DFT results

4H-SiC, doped with 10^20.1 cm⁻³ Al and 10^19.6 cm⁻³ Sn, grown at 2200 °C with anion share 1 was studied in our DFT code (r2SCAN), where its log10 of the holes per cm³ equals 19.57, its acceptor level equals 0.160 eV and its supersaturation equals 0.950 eV.
Within VASP (PBEsol), MoS2, doped with 10^19.8 cm⁻³ Ti, grown at 1100 °C with anion share 0.76 (remark: in holes, at the solubility limit) is found to have a log10 of the doping limit per cm³ of 18.80.
Within r2SCAN, LaCo4B4 (space group P4_2/n) is found to have a volume of 10.5 Å³/atom.
rock-salt LaSb (space group Fm-3m) was studied in r2SCAN, where its volume equals 35.3 Å³/atom. Experimentally, it has a volume of 34.35 Å³/atom (diffraction).
Within r2SCAN, RhCu6Au (space group Fm-3m) is found to have a volume of 12.6 Å³/atom.
Within PBE, the (110) Th2Au surface (space group I4/mcm) is found to have a surface energy of 1.26 J/m2.
LiMgH3 (space group R32) was studied in HSE06, where its calculated band gap equals 5.02 eV.
Sc3TaN4 (space group Pm-3m) was studied in r2SCAN, where its formation energy equals -1.98 eV/atom.
Within r2SCAN+rVV10, the (0001) surface of CsAsO3 (space group R-3) is found to have a semilocal ionisation energy of 3.21 eV and a semilocal electron affinity of -0.06 eV.
NaZn25S25Cl (space group R3) was studied in r2SCAN, where its density equals 4.01 g/cm³, its energy above competing phases equals 34 meV/atom and its cohesive energy equals 3.16 eV/atom.
Within r2SCAN, the (113) Pt5AlP surface (space group P4/mmm) is found to have a surface energy of 1.63 J/m2.
PrCo2In (space group Pmma) was studied in r2SCAN, where its formation energy equals -0.23 eV/atom.
Within r2SCAN+rVV10, KY2CuTe4 (space group R3m) is found to have a density of 5.18 g/cm³, an energy above competing phases of 35 meV/atom and a cohesive energy of 4.31 eV/atom.
Within HSE06, W2Se3S (space group P2_1/m) is found to have a calculated band gap of 1.47 eV.
Zn-doped GaAs (10^19.12 cm⁻³) grown at 1000 °C with an anion share of 0.45 was studied in HSE (33% exact exchange) defect and phase energies in mass action, where its log10 of the solubility per cm³ equals 20.21 and its supersaturation equals -0.575 eV.
Within r2SCAN, Sc3CdO (space group Pm-3m) is found to have a calculated band gap of 0.00 eV.
Within VASP and PySCF (embedded CASSCF), Cs2LiScF6:Cr³⁺ at 8 GPa is found to have a ²E level of 2.439 eV, a Stokes shift of ⁴T2 of 0.346 eV and an emission energy of 1.473 eV.
Within r2SCAN, Ba3(AsO4)2 (space group R-3m) is found to have a density of 5.57 g/cm³, an energy above competing phases of -171 meV/atom and a cohesive energy of 5.18 eV/atom. Experimentally, Ba3(AsO4)2 (R-3m) has a density of 5.612 g/cm³ (trigonal).
Re2Os2Pt (space group Cmcm) was studied in r2SCAN, where its magnetic moment equals 0.00 μB/atom.
Si: the Si(001) surface with 1 Cl and 2 F added, and 1 Si removed, structure 5e0a46 was studied in our DFT code (PBEsol), where its energy from the start equals 0.02 eV.
Within PBEsol, the Si(111) surface with 2/3 ML Cl and 1/3 ML NC at a strain of −1% (remark: counted from the hydrogen-terminated face) is found to have an added surface stress of -0.257 N/m.
Within r2SCAN+rVV10, ThOBr2 (space group R3m) is found to have an exfoliation energy of 13.7 meV/Å².
Within VASP (PBEsol with hybrid band edges), Na-doped CuAlS2 (10^18.8 cm⁻³) grown at 650 °C with an anion share of 1 and a Cu share of 1 is found to have an acceptor level of 0.215 eV, a log10 of the compensating charge per cm³ of 17.63 and a supersaturation of -0.0524 eV.
Within r2SCAN, ZrO2: monoclinic ZrO2 with 2 C and 1 Y added, and 1 Zr removed, in charge state −1, structure 134a9f is found to have an energy from the start of -0.56 eV.
Within HSE06 defect energies in mass action, Nb-doped WSe2 (10^20.6 cm⁻³) grown at 1100 °C with an anion share of 0.66 is found to have a log10 of the holes per cm³ of 20.60, a log10 of the solubility per cm³ of 21.03 and a supersaturation of -0.291 eV.
Within r2SCAN, ReRu3Si2 (space group P4/mmm) is found to have a magnetic moment of 0.00 μB/atom.
Within r2SCAN+rVV10, wurtzite LaN is found to have a density of 5.86 g/cm³ and a cohesive energy of 6.05 eV/atom. Experiment gives LaN (Fm-3m) a cohesive energy of 6.26 eV per atom. Experiment gives LaN (cubic, Fm-3m) a density of 6.85 g/cm³ (theoretical (fully dense) density).
LiBa2P (space group P6_3/mmc) was studied in BEEF-vdW, where its calculated band gap equals 0.00 eV.
KBaBN2 (space group Cmcm) was studied in r2SCAN, where its density equals 3.78 g/cm³, its energy above competing phases equals 2 meV/atom and its cohesive energy equals 4.70 eV/atom.
Sr2MgGe2O7 melilite (ion: Cu, by: interstitial) was studied in the learned potential PET-MAD (on structures that it relaxed and DFT didn't), where its migration barrier for interstitial Cu, by a learned potential equals 1.44 eV and its migration barrier for interstitial Cu in all three directions, by a learned potential equals 1.47 eV.
ZnTe, doped with 10^19.1 cm⁻³ P and 10^20.7 cm⁻³ S, grown at 1000 °C with anion share 0.5 was studied in VASP (PBEsol), where its log10 of the holes per cm³ equals 19.21, its acceptor level equals 0.0447 eV, its log10 of the compensating charge per cm³ equals 13.83 and its supersaturation equals -0.0166 eV.
Within ΔSCF r2SCAN with Berry-phase dipoles, neutral OV in zinc-blende SiC at a lattice strain of (−0.3, −0.3, 0)% is found to have a Stark dipole along z of -0.635 D.